{"formula": "FeSb2O6", "sg": "P-31c, trigonal", "xc": "rMGGAC", "net spin moment [Bohr magnetons per atom]": 0.47}
{"formula": "ordered MgSn0.5Ge0.5P2", "sg": "I-4, tetragonal", "xc": "GW (G0W0@HSE06)", "calculated direct gap Eg,dir [eV]": 2.538}
{"formula": "Ni2In", "sg": "Fd-3m", "xc": "PET-OMat-S (machine-learned potential)", "Debye temperature from elastic constants [K]": 280.1}
{"formula": "CaNiGe2", "sg": "Cmcm, orthorhombic", "xc": "DFT (r2SCAN)", "density of states within about 0.2 eV of the Fermi energy [states/eV per atom]": 0.419, "Hill shear modulus [GPa]": 42.57, "E_Hill [GPa]": 109.5, "Poisson's ratio νH in the Hill approximation": 0.286, "vL (polycrystal) [km/s]": 5.053, "transverse acoustic velocity vT in polycrystalline form [km/s]": 2.766}
{"formula": "NbNi3", "sg": "Pmmn", "lab value": "formation enthalpy -130 kJ/mol (give or take 0.049, by calorimetry)", "xc": "r²SCAN+rVV10", "ΔEf [eV/atom]": -0.29}
{"formula": "Lu2In2SeS5", "sg": "Cm", "xc": "rev-vdW-DF2", "ΔEf [eV/atom]": -1.33}
{"formula": "MoCu", "sg": "R-3m, rhombohedral", "xc": "RPA@r²SCAN", "ΔEf [eV/atom]": 0.36}
{"formula": "BaAl2TiO6", "sg": "R-3, rhombohedral", "case": "R-3 order with 67% unlike pairs", "xc": "rigid-ion Morse (force field)", "mean atomic volume [Å3/atom]": 13.7}
{"formula": "Sr2LuFeO6", "sg": "Fm-3m, cubic", "case": "-2% biaxial strain in the (001) plane", "xc": "DFT (r2SCAN)", "remark": "not the ground state", "highest spin magnetic moment among all atomic sites [μB]": 2.530, "strain energy Es [meV per atom]": 12.37, "mean biaxial stress (tension positive) [GPa]": -7.859}
{"formula": "AgNaIn2Se4", "sg": "I-42m, tetragonal", "xc": "hybrid DFT (HSE06)", "mean atomic volume [Å3/atom]": 29.3}
{"formula": "C6H12N2O8", "sg": "P-1, triclinic", "xc": "rVV10", "calculated direct gap Eg,dir [eV]": 3.555}
{"formula": "L10 CoPt", "sg": "P4/mmm", "case": "-2.25% biaxial strain in the (001) plane", "lab value": "unstrained CoPt (P4/mmm): volume 13.34 Å³/atom (diffraction)", "xc": "DFT (PBEsol)", "mean atomic volume [Å3/atom]": 12.6}